DFT results

Compound  Space group  Case  Theory  Remark  Result  experimental value
ZnAs  Pbca, no. 61  -  DFT (PBE)  -  volume 20 Å³/atom  volume 19.49 Å³/atom (300 K, diffraction)
HfTiS₄  P-3m1, no. 164  -  DFT-LDA  -  elastic constant C44 16.89 GPa; Poisson's ratio (Hill average) 0.197  -
ZrSnSe₄  -  atomically thin sheet  DFT-LDA  -  density of states within about 0.2 eV of the Fermi level 0.210 states/eV per atom  -
YSc₄InN₆  Cm, no. 8  under uniaxial strain of -1.5% in the [010] direction  DFT (PBEsol)  -  volume 12 Å³/atom  -
NiRhAl₂  P4/mmm, no. 123  under an applied pressure of 12 GPa  PET-OMat-S (machine-learned potential)  -  volume 12 Å³/atom  -
rutile TiO2  P42/mnm  +1.2% biaxial strain in the (100) plane  DFT (PBE)  -  volume 11 Å³/atom  unstrained TiO2 (P42/mnm): volume 10.41 Å³/atom (diffraction)
Zr₃Mn₃Ge₂Si  P-62m, no. 189  -  DFT (PBE)  -  lattice constant a 6.704 Å; lattice constant c 3.792 Å  -
AlGa3O6  R3  +1.6% biaxial strain in the (10-10) plane  HSE06@PBE  -  calculated band gap 4.8 eV  Al0.5Ga1.5O3 (alloy, monoclinic beta, C2/m): band gap 5.15 eV (film, XPS energy loss onset)
Hg₂ZnTe₃  C2, no. 5  -2% equibiaxial strain in (100)  PET-OMat-S (machine-learned potential)  without LO-TO splitting  highest zone-center phonon 185 cm-1  -
AgLi₃H₈N₄  I-4, no. 82  -  HSE06@PBE  -  calculated smallest direct gap 3.556 eV  -
Ru₂RhNiAl₄  R-3m, no. 166  -  PET-OMat-S (machine-learned potential)  -  elastic constant C44 104.3 GPa  -
Li₈VO₆  R-3, no. 148  +2.25% equibiaxial strain in (0001)  CHGNet 0.3.0 (machine-learned potential)  -  volume 9 Å³/atom  -
wurtzite GaN  P63mc  -  DFT (PBEsol)  -  static dielectric constant 10  static permittivity 9 (wurtzite)
GeSi₂O₆  C222, no. 21  -  HSE06@PBE  -  calculated smallest direct gap 6.601 eV  -
Nb2MnFe  P4/mmm  -  vdW-DF-C09  -  density of states within about 0.2 eV of the Fermi level 0.794 states/eV per atom; mean Fermi velocity 3.318 10⁵ m/s; spin polarisation near the Fermi level 47.36 %; largest spin moment on one atom 0.988 μB  -
AgSn₂As₂  R-3m, no. 166  -  PET-MAD-S 1.6 (machine-learned potential)  without LO-TO splitting  highest zone-center phonon 182 cm-1  -